Calculated properties

- Al2Ga4ScYN8 [I-4m2]: PET-OMAD-S (machine-learned potential) (remark: without LO-TO splitting) top optical phonon 701 cm-1
- HfNb3 [P4/mmm]: PET-OMat-S (machine-learned potential) (remark: without LO-TO splitting) top optical phonon 185 cm-1
- Cu2Zn [I4/mmm], biaxially strained by +2% in the (001) plane, cell otherwise fixed: PBE (remark: without LO-TO splitting) top optical phonon 169 cm-1
- Bi2O2Se [I4/mmm], under biaxial strain of +1.6% in the (001) plane: MACE-MPA-0 (machine-learned potential) (remark: without LO-TO splitting) top optical phonon 400 cm-1
- ordered Ge0.125Si0.875 [Pmm2], under +4.5% shear between [100] and [010]: PET-OMAD-S (machine-learned potential) (remark: without LO-TO splitting) top optical phonon 499 cm-1
- Al4Cu3Ti7 [P4mm]: MACE-MPA-0 (machine-learned potential) (remark: without LO-TO splitting) top optical phonon 306 cm-1
- Li2TaNbO6 [R3], at 6 GPa: PBEsol (remark: without LO-TO splitting) top optical phonon 910 cm-1
- Pt3PdSe3Te [Pm]: MACE-MPA-0 (machine-learned potential) (remark: without LO-TO splitting) top optical phonon 232 cm-1
- Si7Ge3Sn4 [Imm2]: PET-OMat-S (machine-learned potential) (remark: without LO-TO splitting) top optical phonon 430 cm-1
- NiSiAs [F-43m]: PBE (remark: without LO-TO splitting) top optical phonon 215 cm-1
- MgSiN2 [P3m1], using the MgGeN2 cell parameters: MACE-MPA-0 (machine-learned potential) (remark: without LO-TO splitting) top optical phonon 929 cm-1; vs observed: unstrained MgSiN2 (wurtzite-derived orthorhombic, Pna21): highest zone-centre phonon 1026 cm⁻¹ (powder, Raman)
- C15 Zn2Zr [Fd-3m], at a pressure of 5 GPa: PBEsol (remark: without LO-TO splitting) top optical phonon 296 cm-1
- HfSi [Cmmm], using the TiSi cell parameters: PBEsol (remark: without LO-TO splitting) top optical phonon 412 cm-1
- SnTi2PbO6 [P4/mmm], at a pressure of 12 GPa: PBE (remark: without LO-TO splitting) top optical phonon 754 cm-1
- AgYOS [I-4m2]: SevenNet-0 (machine-learned potential) (remark: without LO-TO splitting) top optical phonon 386 cm-1
- AlInBN3 [P3m1]: r²SCAN (remark: without LO-TO splitting) top optical phonon 1112 cm-1
- Fe2Pt2PdNi3 [Pmm2]: PET-OMat-S (machine-learned potential) (remark: without LO-TO splitting) top optical phonon 244 cm-1
- GaAgCoSb [Pmn2_1]: PET-OMat-S (machine-learned potential) (remark: without LO-TO splitting) top optical phonon 230 cm-1
- Sb2Se2Te [R3m], under biaxial strain of -1% in the (0001) plane: PBE+D3(BJ) (remark: without LO-TO splitting) top optical phonon 195 cm-1
- Hf2Y2O7 pyrochlore, at a pressure of 8 GPa: PBEsol (remark: without LO-TO splitting) top optical phonon 832 cm-1
- BiAgPI [R3m]: MACE-MPA-0+D3(BJ) (machine-learned potential) (remark: without LO-TO splitting) top optical phonon 212 cm-1
- zinc-blende ZnS [F-43m], +2.4% uniaxial strain along [111]: PBEsol (remark: without LO-TO splitting) top optical phonon 276 cm-1; vs observed: unstrained ZnS (F-43m): highest zone-centre phonon 277 cm⁻¹ (Raman scattering at room temperature)
- Zn4SSe2Te [Amm2]: PET-OMAD-S (machine-learned potential) (remark: without LO-TO splitting) top optical phonon 280 cm-1
- LiMgC12 [P6/mmm]: PBE (remark: without LO-TO splitting) top optical phonon 1441 cm-1